intermetallic SrAu2Zn2 (space group P4/nmm) by HSE06 (remark: without LO-TO splitting) → top zone-centre optical mode 173 cm^-1
intermetallic PdNi3Au3In3 (space group P3m1), -0.8% equibiaxial strain in (0001) by AM05 → DOS within ~0.2 eV of E_F 0.533 states/eV per atom
Li2CuTaSe2S2 (space group Fmm2) by PET-MAD-S 1.6 (machine-learned potential) → bulk modulus K 41 GPa
intermetallic Ti3MoCu4 (space group R-3m) by MACE-MPA-0 (machine-learned potential) → volume per atom 14.3 Å³/atom
YO2 (space group C2/m) by PBEsol → volume per atom 12.6 Å³/atom [expt.: YO2 (P21/c): volume 17.16 Å³/atom (diffraction)]
intermetallic Ti2WAl2 (space group C2/m), -2.4% equibiaxial strain in (001) by EAM (force field) (remark: doubtful: it relaxed to a cell whose proportions differ from the given one's by over 8%) → elastic strain energy 10.81 meV atom⁻¹, ⟨σ_∥⟩ (tension positive) -4.299 GPa
orthorhombic PdSn, +0.8% [010] uniaxial strain by r2SCAN → cell length a 6.128 Å, cell parameter along the b axis 3.946 Å, unit cell dimension c 6.462 Å, density ρ 9.569 g/cm3, nearest-neighbor distance averaged over all atoms 2.668 Å, minimum first-shell distance around Sn 2.668 Å [expt.: PdSn (oP8, Pnma): a = 6.13 Å (on the paper's own axes)]
MgHgSi2As4 (space group C2) by PET-OMAD-S (machine-learned potential) → volume per atom 23.6 Å³/atom
intermetallic Ta2W5 (space group R-3m) by optB88-vdW → DOS within ~0.2 eV of E_F 0.386 states/eV per atom
barium zinc antimonide (BaZnSb2) (space group P4/nmm), +0.8% equibiaxial strain in (001) by r²SCAN+SOC → DOS within ~0.2 eV of E_F 0.149 states/eV per atom, elastic strain energy 1.041 meV atom⁻¹, ⟨σ_∥⟩ (tension positive) 0.691 GPa
intermetallic Ba2RuPdZn (space group Imm2) by r2SCAN → DOS within ~0.2 eV of E_F 0.497 states/eV per atom
calcium niobium tin germanide (Ca2Nb2SnGe) (space group Cmcm), -1% [010] uniaxial strain by SevenNet-l3i5 (machine-learned potential) → volume per atom 23.4 Å³/atom
intermetallic Mn3Fe4 (space group I4/mmm) by MACE-MPA-0 (machine-learned potential) → single-crystal elastic constant C44 130.4 GPa, Poisson's ratio (Hill) 0.207, polycrystalline longitudinal sound velocity 5.085 km/s, polycrystalline transverse sound velocity 3.091 km/s, Debye characteristic temperature from elastic data 454.5 K
GaAl4As4Sb (space group Imm2), -0.75% biaxial strain in the (001) plane by HSE06 → calculated energy band gap 1.66 eV
intermetallic SrBa3Au4 (space group P3m1) by HSE06 → lowest zone-center optical phonon frequency (negative if imaginary) 11.02 cm^-1
intermetallic Co5Ga3 (space group Cmmm) by PBEsol → magnetic moment per atom 0.48 μB/atom
intermetallic CoNi2Ga (space group P4/mmm) by HSE06 → magnetic moment per atom 0.71 μB/atom
intermetallic AgZn5 (space group Cmmm) by r2SCAN → DOS within ~0.2 eV of E_F 0.275 states/eV per atom
Cs2SnCl6 (space group I4/mmm), started as P4/mnc by PET-MAD-S 1.6 (machine-learned potential) → E − E(Fm-3m) 0.02 meV atom⁻¹
AlB7N8 (space group Imm2) by GFN1-xTB (tight binding) (remark: doubtful: it relaxed to a cell whose proportions differ from the given one's by over 8%) → volume per atom 10.6 Å³/atom
intermetallic FeIr4In3 (space group P4/mmm), fixed FeIr4Al3 cell by PBEsol → DOS within ~0.2 eV of E_F 0.780 states/eV per atom, DOS spin polarization near E_F -70.58 %, isotropic shear modulus μ (Hill approximation) 81.30 GPa, VRH Young's modulus 230.0 GPa, single-crystal elastic constant C11 650.0 GPa, single-crystal elastic constant C12 257.4 GPa
SiO2 (space group C2/m) by r2SCAN → harmonic average of the effective mass of holes over crystal directions 2.064 mₑ, isotropic shear modulus μ (Hill approximation) 164.7 GPa, VRH Young's modulus 406.9 GPa, Poisson's ratio (Hill) 0.235, polycrystalline longitudinal sound velocity 10.81 km/s [expt.: SiO2 (amorphous): Young's modulus 73 GPa (bulk), Poisson's ratio 0.17 (glass), longitudinal speed of sound 5.76 km/s; SiO2 (amorphous, silica glass): shear modulus 31.2 GPa]
Si5Ge3C2 (space group Cm), at a pressure of 6 GPa by r2SCAN → DOS within ~0.2 eV of E_F 0.060 states/eV per atom
hafnium indium fluoride (HfIn2F8) (space group C2/m) by HSE06 → calculated energy band gap 4.65 eV
FeC6Ge2N6 (space group P-3), at a pressure of 2 GPa by HSE06 (remark: doubtful: the cells may differ in a second way, such as a distortion that only some of them made, so their differences needn't come from the stated change) → calculated minimum vertical band gap 5.182 eV
Hf2MoWO10 (space group Pm), +1% biaxial strain in the (001) plane by PBEsol (remark: doubtful) → harmonic average of the effective mass of holes over crystal directions 2.568 mₑ
C13H9NSe (space group P212121), at a pressure of 2 GPa by rVV10 (remark: without LO-TO splitting) → top zone-centre optical mode 3158 cm^-1
Rb2Ge3Te5 (space group C2/m) by vdW-DF-cx → volume per atom 36.0 Å³/atom
barium scandium bismuth oxide (Ba2ScBiO6) (space group R-3) by TPSS → volume per atom 14.9 Å³/atom
iron aluminum germanide (FeAlGe) (space group Pnma) by r2SCAN → E_form -0.02 eV atom⁻¹
scandium silver silicide (Sc5Ag4Si) (space group P4/mmm) by OFR2 (remark: doubtful: the average over energy may be far from the value at the Fermi level itself, and can even change the other way) → DOS within ~0.2 eV of E_F 0.799 states/eV per atom
Nb6ON5 (space group I4/mmm) by PBEsol → volume per atom 12.5 Å³/atom